r2SCAN run on Sn2GeSi (Fmm2), -0.5% (100) biaxial strain finished: volume = 29.2 Å³ per atom
PET-OMAD-S (machine-learned potential) run on GeC (P4_2/mnm) finished: volume = 12.5 Å³ per atom
rev-vdW-DF2 run on AuIn (P2_1/m) finished: volume = 21.3 Å³ per atom
PBEsol run on Ba4ZnCuO6 (C2/m) finished: volume = 16.9 Å³ per atom
HSE06 run on Zn4RhCu (I4/mmm) finished: volume = 16.6 Å³ per atom
LDA run on BeCuAgGeS4 (I-4) finished: volume = 17.6 Å³ per atom
PBEsol run on ZrNi4Au (F-43m) finished: volume = 12.8 Å³ per atom
HSE06+D3(BJ) run on ReWS3Se (P3m1) finished: volume = 17.0 Å³ per atom
PBEsol run on SnGe3 (R3m), +1.5% (0001) biaxial strain finished: volume = 26.3 Å³ per atom
HSE06 run on PtNi2Ga3 (P4/mmm) finished: volume = 12.9 Å³ per atom
PET-OMat-S (machine-learned potential) run on YAsTe (P4/nmm), at a pressure of 3 GPa finished: volume = 24.2 Å³ per atom
CHGNet 0.3.0 (machine-learned potential) run on ZrSi2-type HfSi2 finished: volume = 16.5 Å³ per atom [lab value: volume = 16.23 Å³/atom (diffraction)]